Formula  Space group  System  Functional  Remark  Magnetization M [μB/atom]  experiment
Fe3As2  P-3m1  -  PBEsol+SOC  -  0.2  -
rhombohedral AlTiCeLaO6  R3  -  DFT-HSE06  -  0.2  -
tetragonal MnSr2O2Cl2  I4/mmm  -  sX-LDA  -  0.7  -
rhombohedral Ga2Cu2O5  R3m  -  PBEsol+U  -  0.2  -
tetragonal Au2PtTi  P4/mmm  -  r2SCAN+SOC  -  0.4  -
NbAl2Mn3  P4/mmm  on the lattice of HfAl2Mn3  DFT (LDA)  doubtful: it relaxed to a cell whose proportions differ from the given one's by over 8%  0.6  -
hexagonal SnCuO2  P63/mmc  -  MVS  -  0.3  -
rhombohedral RhCo3O8  R-3m  -  r2SCAN+D3(BJ)  doubtful  0.1  -
cubic AlCoIrNb  F-43m  -  DFT-PBEsol  -  0.5  -
HFeO2  P1  -  AK13  -  0.0  -
NiPSe3  C2/m  +3.6% biaxial strain in the (001) plane  optB86b-vdW  not the ground state  0.3  -
monoclinic Ag2Pd3Ni5  C2  -  DFT-PBEsol  doubtful: it relaxed to a cell whose proportions differ from the given one's by over 8%  0.4  -
monoclinic IrCoTa10  C2/m  -  LDA+SOC  -  0.0  -
Ni2SiO4  Fd-3m  -  vdW-DF  -  0.6  -
tetragonal Mn2LuSi2  I4/mmm  -  TM  -  0.7  -
cubic SnFeMn2  F-43m  -  DFT-HSE06  -  2.8  SnFeMn2 (alloy, P63/mmc): saturation moment per atom 1.045 μB (5 K, neutron powder diffraction)
rhombohedral AlRuBiLaO6  R3  -  rMGGAC  -  0.1  -
Na2VI3F  Immm  -  DFT-r2SCAN  -  0.4  -
VPd2Pt  P4/mmm  -  rSCAN  -  0.3  -
orthorhombic PtMn5  Cmmm  -  TM  -  0.7  -
orthorhombic CuNiC4N4  Cmcm  -  rVV10  -  0.1  -
CuAu-I-type MnIr  -  +1.8% shear strain between [110] and [001]  rSCAN  -  0.0  -
KVI3  P63/mmc  -  B3LYP  not the ground state  0.6  -
tetragonal GaMn2Ge  I4mm  -  WC  doubtful: the result may owe much to the strain of another method's geometry  1.3  -
triclinic WMnO4  P-1  on the lattice of CuWO4  DFT-r2SCAN  doubtful: two programs disagree under PBEsol  0.8  -
trigonal ordered VTe0.5Se1.5  P-3m1  -  HSEsol  -  0.4  -
monoclinic NiCo2Ru2  P2/m  -  PBEsol+SOC  -  0.7  -
orthorhombic FeCrB2  Amm2  -  optB88-vdW  -  0.6  -
trigonal Al2Fe7  P-3m1  -  r2SCAN+rVV10  -  1.9  -
tetragonal MoCs2OF5  I4mm  -2.4% biaxial strain in the (001) plane  DFT-HSE06  -  0.1  -
cubic GaIrRuV  F-43m  -  DFT-HSE06  -  0.3  -
NbVBr6  I4/mmm  -  HISS  -  0.0  -